Calculated properties

Within PBEsol+D3, ordered AlAs0.5Sb0.5 [P3m1] (biaxially strained by +0.5% in the (0001) plane) is found to have a calculated E_gap of 0.3 eV.

Au5Al [P-62m] was studied in r2SCAN meta-GGA, where its mean atomic volume equals 17 Å³ per atom.

Within PET-MAD-S 1.6 (machine-learned potential), Ca2In [I4/mmm] is found to have a mean atomic volume of 33 Å³ per atom. Experimentally, Ca2In (Pnma) has a volume of 32.53 Å³/atom (diffraction).

Rb2SBr4 [I4/mmm] was studied in DFT (PBEsol), where its formation energy per atom equals -1.1 eV atom⁻¹.

YCd2PO6 [R-3] was studied in r2SCAN meta-GGA, where its electron effective mass m* equals 0.34 m₀.

Sn2PbSi [R3m] was studied in r2SCAN meta-GGA, where its softest optical mode frequency at q = 0 (negative if unstable) equals 18.94 cm-1.

V3Cr [Fm-3m] was studied in r2SCAN meta-GGA, where its bulk modulus K equals 214 GPa.

Within DFT-LDA, CdNiC2O6 [R-3] (remark: doubtful: it includes the strain energy of another functional's geometry) is found to have a formation energy per atom of -1.4 eV atom⁻¹.

Within HLE17, KRb3Pt2H4 [P-4m2] (uniaxial strain ε = -2.4% along [100]) is found to have a calculated Eg (direct) of 2.938 eV.

Within PET-MAD-S 1.6 (machine-learned potential), Ba2SrNa [P4mm] is found to have a Hill-averaged shear modulus GH of 6.23 GPa, a Hill-averaged Young's modulus of 14.98 GPa, a Poisson's ratio νH in the Hill approximation of 0.203, a polycrystalline longitudinal sound velocity of 2.419 km s⁻¹, a transverse elastic wave velocity in the polycrystal of 1.477 km s⁻¹ and a θD from the mean sound velocity of 126.9 K.

Ni4AuSn3 [P4/mmm] was studied in SevenNet-l3i5 (machine-learned potential) (remark: without LO-TO splitting), where its highest phonon wavenumber at q = 0 (without LO–TO splitting) equals 159 cm-1.

Mn3Ni [Pm-3m] was studied in DFT (PBEsol) (remark: doubtful), where its mean atomic volume equals 10 Å³ per atom.